Q: What does DFT (r2SCAN) give for the (001) facet of B1 magnesium monosulfide (film thickness 15.5 Å)?
A: The ionization potential is 5.72 eV.

Q: What does DFT (PBE) give for the (11-20) facet of ordered Cd0.5Zn0.5S [R3m] (film thickness 6.0 Å)?
A: The ionization potential is 5.96 eV.

Task: estimate the DFT (r2SCAN) result for the (10-10) facet of lanthanum yttriate [R32] (film thickness 3.5 Å).
Answer: ionization potential 5.11 eV

Q: What does DFT (PBE) give for the (010) facet of ordered CdS0.75Se0.25 [Cm] (film thickness 10.6 Å)?
A: The ionization potential is 5.96 eV.

Task: estimate the HSE06@PBE result for a sheet of Ge2SSe [P21/m] (3 layers).
Answer: ionization potential 4.92 eV
In experiments on Ge2SSe (alloy, Pnma), the ionisation energy is 5.6 eV (XPS).

Q: What does DFT (PBEsol) give for a sheet of ordered GaTe0.5Se0.5 (remark: doubtful)?
A: The ionization potential is 5.09 eV.

Task: estimate the PBE+D3 result for the (110) facet of Cs2RbI3 [I4/mmm] (film thickness 11.3 Å).
Answer: ionization potential 5.23 eV

Q: What does HSE06@PBE give for the (010) facet of aragonite-type lead(II) carbonate (film thickness 7.9 Å)?
A: The ionization potential is 8.11 eV.

Q: What does DFT-LDA give for a sheet of ordered Bi2S1.5Te1.5 [C2/m] (1 ML)?
A: The ionization potential is 5.75 eV.

Task: estimate the PBE+D3(BJ) result for a sheet of Sn3SSe5 [R3] (2 monolayers) (remark: doubtful).
Answer: ionization potential 5.96 eV

Task: estimate the PBE0@PBE result for a (001) film of GeO2 (about 11 Å thick, with S for the outermost O).
Answer: ionization potential 8.19 eV

Q: What does DFT (PBE) give for the (010) facet of ordered Si0.5Ge0.5O2 [Cmmm] (film thickness 12.4 Å)?
A: The ionization potential is 7.79 eV.

Task: estimate the LAK result for a sheet of CrBr3 [R-3] (2 layers).
Answer: ionization potential 7.09 eV

Q: What does hybrid DFT (HSE06) give for a sheet of AlGaSeS (remark: doubtful)?
A: The ionization potential is 5.98 eV.

Q: What does vdW-DF give for the (100) surface of MgCd4Se2Te3 [I-4m2] (9.0 Å film)?
A: The ionization potential is 5.35 eV.

Q: What does hybrid DFT (HSE06) give for the (11-20) facet of ordered InAs0.5Sb0.5 [P3m1] (film thickness 8.9 Å)?
A: The ionization potential is 5.27 eV.

Task: estimate the DFT (r2SCAN) result for the (11-20) facet of ordered Si0.5Ge0.25Sn0.25 [R3m] (4.1-Å-thick slab passivated with hydrogen).
Answer: ionization potential 5.14 eV

Q: What does DFT (PBE) give for the (11-20) surface of Cd3Se2Te [P3m1] (6.6 Å film)?
A: The ionization potential is 5.45 eV.

Q: What does rev-vdW-DF2 give for a sheet of HfZrS4 [C2/m] (2 layers)?
A: The ionization potential is 6.64 eV.

Task: estimate the PBEsol+D3 result for the (110) surface of chalcopyrite AgInS2 [I-42d] (4.1 Å film).
Answer: ionization potential 6.08 eV

Q: What does DFT (PBE) give for the (100) surface of Cs3Rb3Cl3IBr2 [Cmm2] (8.7 Å film)?
A: The ionization potential is 4.65 eV.

Task: estimate the hybrid DFT (HSE06) result for the (010) facet of ordered Hf0.5Zr0.5O2 [P2_1/m] (film thickness 3.6 Å).
Answer: ionization potential 7.11 eV

Task: estimate the PBEsol+D3 result for the (001) facet of alpha-elemental tin (6.5-Å-thick slab passivated with hydrogen).
Answer: ionization potential 5.04 eV

Task: estimate the HSE06@PBE result for the (100) facet of ordered Mg0.4Cd0.4Hg0.2Te0.2Se0.8 [C2] (film thickness 19.4 Å) (remark: doubtful: the cells may differ in a second way, such as a distortion that only some of them made, so their differences needn't come from the stated change).
Answer: ionization potential 6.25 eV